Computed values

r2SCAN meta-GGA predicts that Mn4Pt2CuAg (C222) (remark: not the ground state) has a magnetic moment of 2.14 μ_B/atom.

DFT (PBEsol) predicts that the hexagonal Mn6ZrGe6(10-11) surface (P6/mmm, No. 191) (7.7 Å thick layer) has a magnetic moment of 0.98 μ_B/atom.

r2SCAN meta-GGA gives cubic AlCuAuMn (F-43m, No. 216) a magnetic moment of 0.94 μ_B/atom.

EV93 predicts that tetragonal Mn3B2 (P4/mbm, No. 127) has a magnetic moment of 0.89 μ_B/atom.

DFT (PBEsol) gives the orthorhombic Fe2Mn(001) surface (Fmmm, No. 69) (17.9 Å thick layer) a magnetic moment of 1.69 μ_B/atom.

HSE06 hybrid DFT predicts that a (11-20) film of Fe3CoNi (about 7 Å thick) (remark: not the ground state) has a magnetic moment of 2.36 μ_B/atom.

DFT (PBEsol) gives a (100)-cut slab of RhFe5 (about 13 Å thick, with nickel in place of the outermost iron) a magnetic moment of 1.86 μ_B/atom.

v2-sregTM gives a (001)-cut slab of Co3Ru2 (t_film ≈ 13 Å, surface ∥ parent {110}_cubic, outermost Ru → Ir) a magnetic moment of 1.18 μ_B/atom.

r2SCAN meta-GGA predicts that the monoclinic Cr2FeSe4(010) surface (C2/m, No. 12) (5.4 Å thick layer) has a magnetic moment of 1.03 μ_B/atom.

r2SCAN meta-GGA predicts that the trigonal Ni2SrF6(11-20) surface (P-31m, No. 162) (10.4 Å thick layer) has a magnetic moment of 0.44 μ_B/atom.

HSE06+D3(BJ) predicts that monoclinic ReW4S9Te (Cm, No. 8) has a magnetic moment of 0.07 μ_B/atom.

rVV10 predicts that orthorhombic CoUGe (Pnma, No. 62) has a magnetic moment of 0.41 μ_B/atom. As measured, it has a saturation moment per atom of 0.01667 μB (orthorhombic TiNiSi-type, single crystal).